DFT results

AgAsO<sub>3</sub> (space group R3m); GGA-PBE (remark: doubtful: it relaxed to a cell whose proportions differ from the given one's by over 8%); CBM effective mass 0.37 m₀
α-Ta<sub>5</sub>Si<sub>3</sub> (space group I4/mcm), biaxial ε<sub>∥</sub> = +1.6%, (001) plane; GGA-PBEsol; average volume per atom 15.9 Å³ per atom [experiment: unstrained Ta5Si3 (I4/mcm): volume 15.76 Å³/atom (diffraction)]
Pb<sub>3</sub>S<sub>2</sub>Se (space group Immm), -1.5% strain applied along the [100] axis; GGA-PBEsol; E(ε) − E(0) 1.170 meV/atom; σ<sub>uniaxial</sub> (tensile > 0) -0.923 GPa
Ga<sub>3</sub>PAsSb (space group Imm2); r²SCAN; average volume per atom 23.8 Å³ per atom
PbGeSSe (space group Pm); LAK (remark: doubtful: it includes the strain energy of another functional's geometry); E<sub>form</sub> -0.39 eV per atom
Sr2ScRuO6 (space group R-3); MACE-MPA-0 (machine-learned potential); E<sub>form</sub> -2.62 eV per atom
TiPBr (space group P3m1); MACE-MPA-0+D3(BJ) (machine-learned potential); frequency of the lowest Γ-point optical mode (negative values denote imaginary frequencies) 115.9 cm^-1
HfTiZr<sub>2</sub>S<sub>8</sub> (space group C222), biaxial ε<sub>∥</sub> = +1.5%, (100) plane; GFN1-xTB (tight binding); E(ε) − E(0) 1.768 meV/atom; ⟨σ<sub>∥</sub>⟩ (tension positive) 0.823 GPa